Relaxed structures from a DFT study of Ca on In's site in ZnInGaO4 (R3m)

They can include metastable forms and reference structures, such as a clean host or a free molecule. Learned potentials proposed many of the starting structures, and made any amorphous part.

A periodic cell (CaGa9In8O36Zn9, charge +1), relaxed in r2SCAN with forces of up to 0.43 eV/Å left:
63
Lattice="-4.966 -8.6013 0 4.966 -8.6013 0 -1.6553 -4.7785 8.5883" pbc="T T T"
Zn -3.3 -11.475 0.016
Zn 3.32 -11.45 0.025
Zn 1.648 -8.598 0.009
Zn 4.956 -8.611 0.017
Zn 1.273 -14.132 0.203
O -0.143 -15.328 0.596
O -1.644 -12.447 0.555
O 1.591 -12.289 0.558
O -3.321 -9.559 0.563
O -0.049 -9.483 0.561
O 3.307 -9.544 0.587
O 1.568 -6.682 0.556
O 0.006 -3.813 0.563
O 1.682 -14.352 2.335
O -1.68 -8.432 2.348
O -0.144 -5.765 2.375
O -1.708 -14.352 2.508
Ga -1.647 -12.44 2.505
Ga 1.619 -12.382 2.515
O -3.308 -11.487 2.515
O 3.302 -11.493 2.524
O -0.023 -11.418 2.519
Ga -3.297 -9.549 2.534
Ga -0.018 -9.5 2.514
O 1.666 -8.601 2.51
Ga 1.6 -6.695 2.511
Ga -0.008 -3.827 2.513
O 0.003 -17.221 2.577
Ga -0.056 -15.31 2.573
Ga 3.309 -9.57 2.553
Ga -1.72 -6.641 2.824
O -3.381 -15.274 4.437
O -1.574 -12.485 4.436
O 1.627 -12.525 4.434
O -3.141 -9.625 4.449
O -0.014 -9.513 4.447
O -1.69 -18.274 4.5
O 0.068 -15.192 4.452
O -4.945 -12.418 4.496
O -1.652 -6.656 4.635
In 3.236 -11.558 5.412
In -3.161 -11.535 5.433
In -1.628 -14.376 5.508
In 0.028 -11.482 5.496
In 1.667 -8.602 5.525
Ca 0.063 -17.206 5.553
In 1.635 -14.347 5.705
In -1.619 -8.618 5.653
In 0.043 -5.731 5.659
O -1.739 -16.215 6.607
O -3.242 -13.415 6.568
O -0.004 -13.363 6.64
O 1.698 -10.553 6.582
O -1.546 -10.545 6.577
O 0.045 -7.656 6.649
O -1.626 -4.709 6.635
O -3.188 -7.612 6.695
O -4.352 -10.819 7.135
O -3.556 -11.308 8.395
Zn -1.74 -16.137 8.536
Zn -3.359 -13.377 8.524
Zn -1.671 -10.46 8.521
Zn 1.544 -10.524 8.55

A periodic cell (CaGa9In8O36Zn9, charge +1), relaxed in r2SCAN with forces of up to 0.19 eV/Å left:
63
Lattice="-4.966 -8.6013 0 4.966 -8.6013 0 -1.6553 -4.7785 8.5883" pbc="T T T"
Zn -1.677 -14.274 0.029
Zn 1.652 -8.597 0.026
Zn 0.025 -5.678 0.018
O -3.347 -9.486 0.41
O 1.658 -12.391 0.544
O -1.63 -6.673 0.532
O 1.646 -6.669 0.548
O -0.014 -15.272 0.573
O -0.021 -9.557 0.591
O 3.348 -9.543 0.567
O 0.105 -3.754 0.642
O -1.729 -12.336 0.683
Ga -3.348 -9.302 2.232
Ga -0.007 -15.213 2.54
O -1.675 -14.302 2.476
O 1.679 -14.311 2.454
Ga 1.664 -12.409 2.526
O 0.023 -11.451 2.546
O 3.31 -11.474 2.469
Ga 3.288 -9.56 2.526
Ga -0.008 -9.547 2.545
O -1.686 -8.563 2.533
O 1.637 -8.59 2.461
Ga -1.649 -6.65 2.512
Ga 1.656 -6.685 2.516
O 0 -5.725 2.499
O -0.006 -17.142 2.641
Ga -1.583 -12.42 2.623
Ga -0.057 -3.832 2.58
O -3.299 -11.249 2.718
O -3.319 -10.315 3.956
O -3.297 -15.306 4.449
O 0.02 -15.146 4.443
O 3.184 -9.649 4.42
O -4.946 -12.465 4.474
O -1.662 -12.452 4.528
O 1.659 -12.428 4.476
O -0.031 -9.551 4.488
O -1.654 -6.719 4.46
Ca -0.014 -17.228 5.45
In 1.65 -14.345 5.548
In 3.306 -11.468 5.543
In 1.69 -8.616 5.535
In 0.012 -5.758 5.503
In -1.626 -14.39 5.571
In 0.013 -11.48 5.567
In -1.548 -8.563 5.611
In -3.312 -11.604 5.74
O -1.717 -16.247 6.644
O -3.301 -13.492 6.629
O -4.938 -10.627 6.621
O -1.695 -10.468 6.602
O 1.639 -10.506 6.648
O -3.179 -7.688 6.59
O 0.061 -7.63 6.602
O -1.649 -4.794 6.553
O 0.005 -13.375 6.65
Zn -4.938 -16.196 8.515
Zn 3.22 -13.288 8.469
Zn -0.005 -19.085 8.573
Zn -1.671 -16.24 8.58
Zn -3.239 -13.343 8.552
Zn -3.284 -7.641 8.569

A periodic cell (CaGa25In24O100Zn25, charge +1), relaxed in r2SCAN:
175
Lattice="-8.2766 -4.7785 8.5883 0 9.557 8.5883 -8.2766 4.7785 -8.5883" pbc="T T T"
Ga -9.962 3.807 -6.074
Ga -6.602 3.797 -6.071
Ga -8.291 6.722 -6.071
O -8.271 4.784 -5.916
O -10.101 3.729 -4.182
O -6.462 3.7 -4.14
O -8.306 6.894 -4.139
Ca -8.216 4.816 -3.382
In -6.481 1.843 -3.185
In -9.923 7.806 -3.184
In -10.052 1.922 -3.054
In -11.641 4.672 -3.052
In -13.315 1.872 -3.046
In -3.28 1.915 -3.027
In -4.948 4.788 -3.006
In -6.606 7.661 -3.005
In -8.26 10.542 -3.028
O -11.73 2.787 -1.968
O -4.981 2.835 -1.975
O -6.565 5.769 -1.986
O -8.314 8.61 -1.974
O -9.001 3.478 -1.688
O -9.765 4.798 -1.686
Zn -13.258 -0.001 0.006
Zn -9.95 0.015 0.011
Zn -6.638 0.028 0.002
Zn -3.317 0.008 0.002
Zn -11.609 2.858 -0.007
Zn -4.971 2.87 -0.012
Zn -1.668 2.875 -0.007
Zn -13.24 5.716 0.013
Zn -3.317 5.741 -0.001
Zn -6.589 5.753 -0.046
Zn -11.572 8.576 0.003
Zn -8.278 8.598 -0.009
Zn -4.965 8.595 0
Zn -9.931 11.463 0
Zn -6.624 11.458 -0.008
Zn -8.32 2.94 0.167
Zn -9.891 5.661 0.166
O -6.658 1.957 0.54
O -9.913 7.591 0.538
O -13.259 1.906 0.566
O -9.954 1.915 0.595
O -3.32 1.922 0.553
O -11.596 4.761 0.593
O -4.966 4.767 0.577
O -6.633 7.653 0.576
O -8.275 10.504 0.552
O -8.183 4.833 0.682
Ga -11.589 -0.951 2.535
Ga -4.989 -0.953 2.514
Ga -8.283 -0.949 2.528
O -13.241 0.001 2.493
O -9.937 0.001 2.525
O -6.634 0.021 2.483
O -3.346 0.017 2.483
Ga -13.245 1.912 2.533
Ga -6.623 1.918 2.546
Ga -3.312 1.905 2.526
O -14.898 2.87 2.493
O -11.591 2.867 2.535
O -8.275 2.875 2.532
O -1.695 2.901 2.524
Ga -14.896 4.776 2.536
Ga -4.952 4.78 2.543
Ga -1.655 4.818 2.486
O -13.245 5.731 2.522
O -9.924 5.733 2.533
O -3.315 5.746 2.493
Ga -13.241 7.638 2.528
Ga -9.927 7.643 2.545
Ga -3.305 7.65 2.527
Ga -6.614 7.659 2.542
O -11.575 8.581 2.482
O -4.959 8.593 2.491
Ga -11.598 10.494 2.513
Ga -8.283 10.517 2.525
Ga -4.934 10.495 2.486
O -9.936 11.432 2.486
O -6.613 11.42 2.524
Ga -9.942 1.911 2.561
O -4.953 2.852 2.559
Ga -11.594 4.772 2.559
Ga -8.234 4.804 2.609
O -6.576 5.761 2.606
O -8.284 8.622 2.555
O -1.661 4.897 4.441
O -4.869 10.453 4.441
O -11.581 -0.957 4.492
O -8.277 -0.952 4.477
O -5.03 -0.979 4.459
O -13.242 1.915 4.477
O -9.92 1.922 4.499
O -6.606 1.908 4.501
O -14.898 4.79 4.492
O -11.576 4.789 4.498
O -8.267 4.787 4.524
O -4.929 4.76 4.508
O -13.242 7.647 4.477
O -9.929 7.665 4.5
O -6.623 7.693 4.507
O -3.309 7.65 4.481
O -11.642 10.473 4.458
O -3.218 1.839 4.559
O -8.295 10.632 4.558
In -8.288 -2.864 5.546
In -14.904 8.595 5.545
In -1.651 8.607 5.54
In -9.925 0.006 5.553
In -6.634 -0.007 5.57
In -4.947 2.85 5.574
In -11.585 2.872 5.56
In -8.267 2.869 5.586
In -13.236 5.741 5.555
In -9.928 5.747 5.585
In -6.609 5.745 5.56
In -3.312 5.763 5.576
In -11.602 8.598 5.569
In -8.285 8.631 5.575
In -4.945 8.59 5.576
O -9.927 -1.906 6.62
O -6.661 -1.918 6.626
O -4.923 0.931 6.621
O -11.567 0.96 6.623
O -8.267 0.956 6.623
O -13.231 3.843 6.624
O -9.926 3.83 6.622
O -6.596 3.824 6.622
O -3.258 3.795 6.608
O -14.893 6.697 6.619
O -11.584 6.704 6.623
O -8.265 6.716 6.622
O -4.965 6.694 6.629
O -1.65 6.706 6.624
O -13.271 9.53 6.626
O -9.935 9.611 6.62
O -6.621 9.622 6.607
O -3.298 9.559 6.625
Zn -6.633 -1.92 8.594
Zn -8.261 0.965 8.589
Zn -9.928 3.827 8.587
Zn -6.614 3.822 8.59
Zn -11.574 6.703 8.589
Zn -8.277 6.701 8.592
Zn -4.973 6.689 8.602
O -9.925 0.008 9.128
O -6.619 -0.007 9.146
O -11.581 2.872 9.145
O -8.273 2.874 9.145
O -4.958 2.854 9.14
O -13.235 5.74 9.128
O -9.926 5.737 9.145
O -6.628 5.733 9.142
O -3.313 5.716 9.129
O -11.594 8.611 9.146
O -8.287 8.619 9.14
O -4.985 8.611 9.129
O -8.304 -2.889 9.168
O -14.933 8.592 9.168
O -1.645 8.61 9.168
O -8.264 0.963 11.083
Ga -8.27 2.872 11.112
O -9.927 3.826 11.101
O -6.612 3.822 11.088
Ga -9.926 5.738 11.112
Ga -6.625 5.733 11.106
O -11.576 6.699 11.082
O -8.274 6.7 11.087
O -4.968 6.69 11.074
O -8.273 2.876 13.062
O -9.926 5.738 13.062
O -6.652 5.72 13.052
O -8.281 4.779 15.196
Zn -8.282 4.777 17.147

A periodic cell (CaGa25In24O100Zn25, charge +1), relaxed in r2SCAN with forces of up to 0.11 eV/Å left:
175
Lattice="-8.2766 -4.7785 8.5883 0 9.557 8.5883 -8.2766 4.7785 -8.5883" pbc="T T T"
Ga -9.916 3.806 -6.014
Ga -6.595 3.803 -6.01
O -8.263 4.759 -5.966
Ga -8.288 6.687 -6.017
O -9.973 3.74 -4.055
O -6.513 3.739 -4.086
O -8.268 6.794 -4.11
In -10.034 1.836 -3.162
In -6.45 1.846 -3.124
In -3.225 1.902 -3.055
In -13.266 1.915 -3.024
In -11.589 4.789 -3.04
Ca -8.221 4.807 -3
In -4.921 4.785 -3.034
In -9.926 7.646 -3.041
In -6.605 7.651 -3.013
In -8.265 10.503 -3.027
O -11.574 2.844 -1.979
O -4.823 2.857 -2.023
O -10.036 5.788 -1.95
O -8.271 8.613 -1.955
O -6.472 5.798 -1.929
O -7.606 2.539 -1.404
O -6.808 2.055 -0.168
Zn -4.899 2.933 -0.086
Zn -1.649 2.847 0.005
Zn -11.663 2.881 -0.01
Zn -10.001 5.837 -0.016
Zn -6.586 5.78 -0.005
Zn -11.578 8.637 0.022
Zn -8.265 8.631 -0.001
Zn -9.916 11.478 -0.004
Zn -8.264 14.316 0.012
Zn -14.923 2.846 0.059
Zn -13.234 5.733 0.056
Zn -8.58 3.072 0.251
O -13.253 1.898 0.579
O -10.028 1.895 0.592
O -3.334 1.904 0.556
O -11.568 4.771 0.591
O -4.952 4.786 0.565
O -8.309 4.921 0.589
O -9.921 7.704 0.602
O -6.625 7.68 0.586
O -8.269 10.537 0.58
O -6.623 0.158 2.359
O -5.093 2.81 2.357
O -8.228 2.861 2.392
Ga -11.57 -0.953 2.529
Ga -8.253 -0.92 2.516
Ga -4.969 -0.907 2.529
O -13.222 -0.001 2.52
O -9.908 0.009 2.517
O -3.294 -0.002 2.54
Ga -13.244 1.91 2.548
Ga -3.343 1.908 2.522
O -14.895 2.864 2.5
O -11.586 2.875 2.546
O -1.692 2.854 2.51
Ga -14.897 4.772 2.547
Ga -4.973 4.765 2.525
Ga -1.66 4.764 2.537
O -13.24 5.739 2.508
O -6.61 5.74 2.52
O -3.318 5.715 2.522
Ga -3.298 7.631 2.527
Ga -13.241 7.651 2.539
Ga -6.609 7.659 2.534
O -11.595 8.616 2.514
O -4.943 8.588 2.504
Ga -11.615 10.526 2.509
Ga -8.26 10.525 2.538
Ga -4.922 10.498 2.502
O -6.589 11.432 2.544
Ga -9.961 1.899 2.578
Ga -11.584 4.787 2.556
Ga -8.274 4.84 2.573
O -9.936 5.766 2.566
Ga -9.931 7.682 2.557
O -8.265 8.631 2.579
O -9.934 11.441 2.565
Ga -6.654 1.949 2.847
O -4.845 10.451 4.447
O -11.524 -0.946 4.468
O -8.196 -0.917 4.469
O -5.02 -0.915 4.481
O -13.224 1.918 4.484
O -9.867 1.95 4.495
O -3.386 1.942 4.464
O -8.269 4.735 4.496
O -4.967 4.712 4.47
O -14.886 4.783 4.488
O -11.582 4.789 4.497
O -1.649 4.779 4.482
O -13.248 7.64 4.487
O -6.601 7.626 4.472
O -3.269 7.62 4.473
O -9.932 7.679 4.504
O -11.675 10.476 4.459
O -8.254 10.59 4.542
O -6.636 1.93 4.665
In -9.898 0.003 5.546
In -6.606 5.729 5.546
In -3.289 5.72 5.541
In -8.251 8.606 5.54
In -4.904 8.557 5.533
In -8.248 -2.868 5.553
In -11.588 2.875 5.56
In -13.244 5.734 5.571
In -9.932 5.748 5.554
In -14.893 8.597 5.566
In -11.612 8.586 5.576
In -1.623 8.589 5.559
In -6.617 -0.014 5.696
In -8.295 2.89 5.717
In -4.939 2.881 5.69
O -6.554 9.488 6.547
O -9.869 -1.908 6.618
O -11.528 0.968 6.606
O -13.224 3.841 6.626
O -3.28 3.847 6.645
O -14.894 6.694 6.629
O -11.581 6.697 6.627
O -8.269 6.693 6.603
O -4.943 6.661 6.605
O -1.639 6.686 6.621
O -3.263 9.54 6.615
O -13.249 9.559 6.637
O -9.927 9.593 6.595
O -6.615 -1.938 6.667
O -8.289 0.946 6.677
O -4.948 0.942 6.674
O -9.956 3.854 6.651
O -6.611 3.86 6.674
Zn -6.629 9.523 8.501
Zn -8.285 0.945 8.647
Zn -11.567 0.956 8.572
Zn -13.23 3.82 8.586
Zn -9.934 3.828 8.623
Zn -6.613 3.844 8.643
Zn -14.883 6.693 8.593
Zn -11.564 6.697 8.592
Zn -8.267 6.696 8.575
Zn -4.966 6.724 8.575
Zn -13.25 9.544 8.609
Zn -3.274 9.549 8.579
Zn -9.933 9.561 8.562
O -13.22 5.738 9.14
O -9.908 5.745 9.15
O -11.569 8.611 9.147
O -8.27 8.624 9.126
O -4.973 8.649 9.142
O -8.295 -2.903 9.192
O -9.939 -0.023 9.161
O -6.618 -0.007 9.161
O -11.58 2.853 9.152
O -8.271 2.869 9.154
O -4.95 2.878 9.156
O -6.61 5.765 9.155
O -3.315 5.774 9.151
O -14.9 8.59 9.196
O -1.638 8.595 9.194
O -8.278 0.952 11.095
Ga -8.271 2.867 11.125
O -9.924 3.827 11.09
O -6.617 3.84 11.09
Ga -9.905 5.744 11.113
Ga -6.614 5.756 11.121
O -11.556 6.697 11.088
O -8.258 6.731 11.095
O -4.975 6.742 11.095
O -8.258 2.861 13.069
O -9.875 5.725 13.059
O -6.616 5.735 13.069
O -8.258 4.775 15.219

A periodic cell (CaGa9In8O36Zn9, charge +1), relaxed in HSE06 with forces of up to 0.11 eV/Å left:
63
Lattice="-4.966 -8.6013 0 4.966 -8.6013 0 -1.6553 -4.7785 8.5883" pbc="T T T"
Zn -3.315 -11.464 0.012
Zn 3.31 -11.443 0.015
Zn 1.64 -8.593 0.005
Zn 4.946 -8.601 0.004
Zn 1.341 -14.17 0.244
O -0.122 -15.321 0.616
O -1.661 -12.442 0.553
O 1.587 -12.307 0.563
O -3.326 -9.544 0.575
O -0.053 -9.493 0.566
O 3.307 -9.538 0.593
O 1.577 -6.677 0.566
O -0.006 -3.815 0.564
O 1.7 -14.354 2.356
O -1.677 -8.437 2.375
O -0.135 -5.757 2.402
O -1.705 -14.347 2.513
Ga -1.654 -12.438 2.5
Ga 1.618 -12.38 2.515
O -3.316 -11.485 2.508
O 3.298 -11.49 2.524
O -0.028 -11.423 2.513
Ga -3.299 -9.546 2.544
Ga -0.018 -9.504 2.521
O 1.663 -8.6 2.505
Ga 1.606 -6.694 2.519
Ga -0.013 -3.825 2.512
O -0.001 -17.219 2.609
Ga -0.053 -15.308 2.582
Ga 3.305 -9.566 2.556
Ga -1.701 -6.647 2.829
O -3.379 -15.282 4.44
O -1.583 -12.476 4.441
O 1.612 -12.518 4.431
O -1.695 -18.269 4.506
O 0.06 -15.183 4.456
O -4.953 -12.4 4.502
O -3.156 -9.625 4.457
O -0.011 -9.513 4.45
O -1.659 -6.654 4.639
In 3.216 -11.56 5.398
In -3.174 -11.529 5.436
Ca 0.055 -17.193 5.527
In -1.633 -14.379 5.507
In 0.032 -11.478 5.5
In 1.66 -8.608 5.536
In -1.625 -8.617 5.641
In 0.031 -5.73 5.641
In 1.631 -14.345 5.699
O -3.251 -13.426 6.544
O -1.737 -16.219 6.593
O -0.01 -13.364 6.63
O 1.695 -10.556 6.58
O -1.538 -10.538 6.558
O 0.034 -7.649 6.637
O -1.634 -4.708 6.619
O -3.205 -7.615 6.677
O -4.292 -10.845 7.165
O -3.534 -11.314 8.361
Zn -1.74 -16.157 8.533
Zn -3.358 -13.409 8.498
Zn -1.635 -10.445 8.496
Zn 1.566 -10.522 8.552

A periodic cell (CaGa9In8O36Zn9, charge +1), relaxed in DD-RSH-CAM with forces of up to 0.14 eV/Å left:
63
Lattice="-4.966 -8.6013 0 4.966 -8.6013 0 -1.6553 -4.7785 8.5883" pbc="T T T"
Zn -3.318 -11.462 0.018
Zn 3.308 -11.443 0.015
Zn 1.637 -8.591 0.011
Zn 4.945 -8.594 0.007
Zn 1.396 -14.198 0.274
O -0.109 -15.313 0.627
O -1.664 -12.438 0.562
O 1.589 -12.321 0.576
O -3.328 -9.541 0.585
O -0.052 -9.502 0.574
O 3.308 -9.539 0.602
O 1.586 -6.673 0.574
O -0.009 -3.816 0.574
O 1.709 -14.357 2.365
O -1.677 -8.441 2.389
O -0.132 -5.755 2.414
O -1.706 -14.343 2.51
Ga -1.66 -12.434 2.503
Ga 1.617 -12.379 2.515
O -3.32 -11.483 2.504
O 3.296 -11.488 2.524
O -0.03 -11.426 2.511
Ga -3.302 -9.546 2.547
Ga -0.017 -9.508 2.523
O 1.658 -8.598 2.497
Ga 1.609 -6.693 2.52
Ga -0.016 -3.822 2.515
O -0.005 -17.216 2.613
Ga -0.056 -15.304 2.578
Ga 3.299 -9.565 2.554
Ga -1.692 -6.652 2.838
O -3.379 -15.283 4.436
O 0.052 -15.166 4.447
O -1.592 -12.47 4.441
O 1.602 -12.514 4.423
O -0.01 -9.513 4.448
O -4.957 -12.391 4.504
O 3.259 -9.668 4.499
O -3.162 -9.63 4.458
O -1.662 -6.653 4.639
In 3.198 -11.566 5.379
In -3.172 -11.53 5.444
Ca 0.048 -17.171 5.492
In -1.639 -14.373 5.503
In 0.027 -11.479 5.496
In 1.653 -8.604 5.534
In -1.628 -8.614 5.633
In 0.026 -5.73 5.629
In 1.627 -14.341 5.691
O -3.26 -13.433 6.533
O -1.535 -10.529 6.548
O -1.746 -16.213 6.584
O -0.012 -13.364 6.622
O 1.69 -10.556 6.57
O 0.027 -7.646 6.629
O -1.641 -4.707 6.607
O -3.209 -7.61 6.665
O -4.264 -10.867 7.184
O -3.506 -11.333 8.361
Zn -1.732 -16.171 8.538
Zn -3.354 -13.426 8.495
Zn -1.621 -10.441 8.493
Zn 1.579 -10.52 8.559
